Calculations on Nb2ZrTiO8 [P-42m] with SevenNet-l3i5+D3(BJ) (machine-learned potential) yield a volume per atom of 10.7 Å³ per atom.
With PBE, we obtain for ordered Sn0.5Ge0.5O2 [Cmmm] ((010) biaxial strain, ε∥ = +3%, ε⊥ = 0) an E(ε) − E(0) of 31.48 meV/atom and an average in-plane stress (tensile positive) of 14.18 GPa.
Calculations on GaAl3P3As [R3m] (uniaxial strain ε = +2.4% along [0001]) with B3LYP yield a calculated smallest valence-to-conduction band gap at the same k-point of 3.087 eV.
With PBEsol, we obtain for Na3As [Fm-3m] (remark: without LO-TO splitting) an ω_max(Γ) of 180 cm^-1.
With PBE+U, we obtain for GdMn2GeC [Cmcm] a magnetization M of 0.81 μ_B/atom.
With PBE, we obtain for FeRuNi2 [Fm-3m] (remark: not the ground state; doubtful) a magnetization M of 0.48 μ_B/atom.
In the lab, unstrained CuSe (covellite type (B18), P63/mmc) shows a = 3.94, c = 17.25 Å. In the lab, unstrained CuSe (klockmannite, P63/mmc) shows a density of 6.122 g/cm³ (298 K, X-ray density). With PBE, we obtain for hexagonal copper(II) selenide (ε_biax = +3% in the (0001) plane) a unit-cell edge length a of 4.153 Å, a unit-cell edge length c of 17.36 Å, a ρ of 5.477 g cm⁻³, an average distance from each atom to its closest neighbor of 2.437 Å, a minimum first-shell distance around Se of 2.398 Å and a maximum distance from Se to its first-shell neighbors of 2.494 Å.
Calculations on LaBiAl2O6 [R32] (ε_biax = +2% in the (0001) plane) with PBEsol yield a unit-cell edge length a of 5.476 Å, a unit-cell edge length c of 12.89 Å, a ρ of 7.409 g cm⁻³, an average distance from each atom to its closest neighbor of 2.034 Å, a minimum first-shell distance around O of 1.928 Å and a maximum distance from O to its first-shell neighbors of 1.942 Å.
Calculations on CaMg4Sc [R3m] (cell parameters taken from CaMg4Nd) with r²SCAN yield a near-Fermi-level density of states (DOS, window half-width ≈ 0.4 eV) of 0.848 states/eV per atom.
With GLLB-SC, we obtain for BST50 (BaSrTi2O6) [P4/mmm] (remark: doubtful) a hole effective mass mh* harmonically averaged over directions of 1.160 m0.
Calculations on V2WMoSe8 [P-6m2] (on the lattice of V2WMoS8) with rev-vdW-DF2 yield a near-Fermi-level density of states (DOS, window half-width ≈ 0.4 eV) of 0.399 states/eV per atom, a spin polarisation of the electronic states near the Fermi level of -6.52 % and a largest on-site spin moment of 0.389 Bohr magnetons.
Calculations on ordered Sc0.5Al0.5N [Pmmn] with LDA (VWN) yield a calculated E_gap of 0.81 eV.
Calculations on a free-standing 2D crystal of GeGaSbTe4 (under an in-plane biaxial strain of +2.4%) with PBEsol (remark: doubtful) yield a CBM depth below vacuum of 4.42 eV.
Experimentally, In0.2Ga0.8As (alloy, F-43m) has a band gap of 1.13 eV (film, 300 K, direct; epitaxial single crystal on (100) GaAs, n = 1e17-1e18 cm-3, electroreflectance). Calculations on ordered In0.2Ga0.8As [I-4] with r²SCAN yield a calculated smallest valence-to-conduction band gap at the same k-point of 0.723 eV.
With r²SCAN, we obtain for Ni2AgIn [P-6m2] a near-Fermi-level density of states (DOS, window half-width ≈ 0.4 eV) of 0.686 states/eV per atom.
With MEAM (force field), we obtain for titanium (Ti) [P6/mmm] (ε_biax = +2% in the (10-10) plane) (remark: without LO-TO splitting) an ω_max(Γ) of 205 cm^-1.
Calculations on CdHgSSe [P3m1] (-0.75% uniaxial strain along [11-20]) with LDA yield an E(ε) − E(0) of 0.152 meV/atom and a uniaxial stress (+ tensile, − compressive) of -0.259 GPa.
Calculations on a sheet of WMo3S8 (+3% uniaxial strain along a shortest lattice vector) with GFN1-xTB (tight binding) yield an effective mass of electrons of 0.50 m0.
Calculations on ordered Sn0.125Si0.375Ge0.5 [P-43m] (ε_biax = -2% in the (001) plane) with GFN1-xTB (tight binding) yield a calculated E_gap of 0.00 eV.
With PET-MAD-S 1.6 (machine-learned potential), we obtain for W2HfSnSe8 [C2/m] a lowest optical-branch frequency at the BZ center (negative for an imaginary mode) of -134.9 cm^-1.
Calculations on GeSiN2O [P21] with MACE-MPA-0 (machine-learned potential) yield a volume per atom of 13.2 Å³ per atom.
Calculations on Ge5SnN8 [Pm] (+0.5% biaxial strain in the (100) plane) with PET-OMat-S (machine-learned potential) yield an E(ε) − E(0) of 0.603 meV/atom and an average in-plane stress (tensile positive) of 1.417 GPa.
Calculations on AlBNAs [R3m] with LDA (remark: doubtful: the gap is so narrow that the bands may be inverted) yield an effective mass of electrons of 0.33 m0.
With PBE, we obtain for MgCu2O4 [I41/a] (at 6 GPa) a hole effective mass mh* harmonically averaged over directions of 2.850 m0.
With PET-OMAD-S (machine-learned potential), we obtain for HfWTi3C5 [R3m] a heat of formation of -0.76 eV per atom.
Calculations on safflorite (cobalt diarsenide) [Pnnm] with optB88-vdW yield a near-Fermi-level density of states (DOS, window half-width ≈ 0.2 eV) of 0.370 states/eV per atom and a relative total energy (P21/c phase taken as zero) of 19.01 meV/atom.
Calculations on BaMnPBi [I4/mmm] with PBE yield a heat of formation of -0.64 eV per atom.
With PBEsol, we obtain for Pb2PH [P3m1] a near-Fermi-level density of states (DOS, window half-width ≈ 0.2 eV) of 0.258 states/eV per atom and a Fermi velocity averaged over the Fermi surface of 6.262 10⁵ m/s.
With LDA, we obtain for FeCdSb2S2 [Pm] a heat of formation of -0.28 eV per atom.
In the lab, Th3Ge2 (P4/mbm) shows a volume of 26.51 Å³/atom (diffraction). With SevenNet-l3i5 (machine-learned potential), we obtain for Th3Ge2 [P4/mbm] a volume per atom of 26.8 Å³ per atom.
With PBE+D3(BJ), we obtain for β-BiI [C2/m] (+2.25% uniaxial strain along [100], other dimensions held) an E(ε) − E(0) of 1.329 meV/atom and a uniaxial stress (+ tensile, − compressive) of 0.478 GPa.
Calculations on PbSi2C3 [P3m1] with PW91 yield a volume per atom of 13.2 Å³ per atom.